According to r²SCAN+rVV10, Pb2ThSi2O8 (C2/m) has a calculated bandgap energy of 4.11 eV.
At the r2SCAN level, Mn2CrO6 (P-31m) (remark: the magnetic order is undecided) shows a magnetic moment of 0.00 Bohr magnetons per atom.
According to HSE06, Mo₂Se₃S (P3m1, No. 156) has a calculated direct band gap of 1.50 eV.
At the r²SCAN+rVV10 level, Li₅NBr₂ (P4/mmm, No. 123) shows a ⁷Li quadrupolar coupling constant of 0.765 MHz.
At the r²SCAN+D4 level, BiOBr₂ (C2/m, No. 12) shows a magnetic moment of 0.00 Bohr magnetons per atom.
At the HSE06 level, KI₃Cl₂ (P2/c, No. 13) shows a calculated direct band gap of 1.97 eV.
According to the Bethe-Salpeter equation (on r²SCAN's bands), Na₂GeS₃ (P2₁/c, No. 14) has a total oscillator strength density of the lowest-lying bright exciton of 0.21 per nm³, a first bright exciton's oscillator strength in its most strongly absorbed polarisation of 0.6 per nm³, a BSE binding energy of the lowest singlet exciton of 0.716 eV, a splitting between the lowest singlet exciton and the first bright exciton of 26 meV and an E(first non-dark singlet) − E(S_1) of 26 meV.
At the r²SCAN, of the electrons alone level, digallium trisulfide (Ga₂S₃) (R3m, No. 160) shows an optical birefringence of 0.200 and a n of 2.508. Experiment gives Ga2S3 (β, monoclinic, Cc) a size of the birefringence of 0.0239 (single crystal).
According to PBEsol, YRh₂Zn₃ (Pma2, No. 28) has a mass per unit volume of 8.35 g/cm^3 and a DOS at E_F of 0.49 per eV per atom.
According to r²SCAN+rVV10, anhydrous zinc sulfate (ZnSO₄) (Cmcm, No. 63) (remark: without LO-TO splitting) has a top zone-centre optical mode of 1238 1/cm.
At the r2SCAN level, Cu₇Si₃ (Im3̄m, No. 229) shows a calculated bandgap energy of 0.00 eV.
According to r²SCAN+rVV10, BaMgSi (P4/nmm, No. 129) has an average volume per atom of 28.0 Å³ per atom. In the lab, it shows a volume of 27.88 Å³/atom (diffraction).
According to r2SCAN, BePdS₂ (P4₂/mmc, No. 131) has a magnetic moment of 0.00 Bohr magnetons per atom.
At the r²SCAN+rVV10 level, CsYTe2 (R-3m) shows a minimum directional electron effective mass of 0.44 m0, an electron effective mass in the heaviest direction of 1.40 m0, an electron density-of-states effective mass of 1.35 m0, an energy of the next band above the CBM at the same k-point, relative to the CBM of 0.26 eV, a minimum CB to CB+1 separation ΔE_min around the CBM of 0.09 eV and a smallest principal effective mass of holes of 0.43 m0.
At the HSE06 level, K₂CuAuI₄ (Fmm2, No. 42) shows a calculated bandgap energy of 3.31 eV.
At the r2SCAN level, CsSnAs₃O₆ (R3, No. 146) shows a mass per unit volume of 3.56 g/cm^3, an energy relative to competing phases of 92 meV atom⁻¹ and an E_coh per atom of 4.09 eV per atom.
At the r²SCAN+rVV10 level, Pd₄AuTl₂Se₂ (P4/mmm, No. 123) shows a mass per unit volume of 11.18 g/cm^3, an energy relative to competing phases of 42 meV atom⁻¹, an E_coh per atom of 3.82 eV per atom and a DOS at E_F of 0.36 per eV per atom.
According to r2SCAN, Ni₂Al₂Ge (P3̄m1, No. 164) has a magnetic moment of 0.00 Bohr magnetons per atom.
According to r²SCAN+rVV10, AgI₂Cl (Cm, No. 8) has a mass per unit volume of 5.11 g/cm^3 and an E_coh per atom of 2.11 eV per atom.
According to r²SCAN+rVV10, CsCl4 (I41/amd) has a ΔE_f of -0.87 eV per atom.
According to PBEsol, La2Ni2I (Ama2) has an intrinsic resistivity at 300 K of 109.7 μΩ cm.
According to r2SCAN, AcRu₂In₂B (P4/mmm, No. 123) has a ΔE_f of -0.42 eV per atom.
At the HSE06 level, sodium yttrium chloride (Na₃YCl₆) (R3̄, No. 148) shows a calculated direct band gap of 6.88 eV.
At the r²SCAN+rVV10 level, SrAgSn (P6₃/mmc, No. 194) shows a largest principal value of the plasma frequency tensor of 4.04 eV and a ħω_p,max − ħω_p,min of 0.18 eV.